Q: What does DFT (PBEsol) give for MgO8Sb4 (#2) (keeping the MgBi4O8 lattice) (remark: without LO-TO splitting)?
A: The top zone-centre optical mode is 579 1/cm.

As measured, unstrained N3PZn2 (Cmc21) has a band gap of 4.2 eV (powder, N K-edge X-ray emission and absorption spectroscopy).
Task: estimate the DD-RSH-CAM result for wurtzite-derived N3PZn2 (+1% [100] uniaxial strain).
Answer: calculated energy band gap 4.89 eV

Q: What does DFT (PBEsol) give for ordered AgBr0.2I0.8 (#139) ((110) plane strained biaxially by +1%)?
A: The strain energy is 1.187 meV/atom and the average in-plane normal stress (+ tensile, − compressive) is 0.705 GPa.

Q: What does r2SCAN meta-GGA give for CrMn2Ta2V (#12) (remark: doubtful)?
A: The average DOS within approximately ±0.2 eV of the Fermi level is 0.801 states/eV per atom, the spin polarization near the Fermi level is 37.20 % and the maximum local spin moment is 2.110 μ_B.

Q: What does r2SCAN+rVV10 give for Al2CuNiPt2 (#160) (under +6.75% shear between [1-100] and [11-20])?
A: The average DOS within approximately ±0.2 eV of the Fermi level is 0.472 states/eV per atom, the strain energy is 0.987 meV/atom and the shearing stress is 0.323 GPa.

Task: estimate the PET-OMat-S (machine-learned potential) result for C4HfNb3 (#221).
Answer: ΔHf -0.65 eV/atom

Q: What does PET-OMAD-S (machine-learned potential) give for CsKLi4Rb2Te4 (#107)?
A: The bulk elastic modulus is 18 GPa.

Task: estimate the DFT-LDA result for PbSe5Sn4 (#87) (external pressure of 2 GPa).
Answer: atomic volume 25.2 Å³ per atom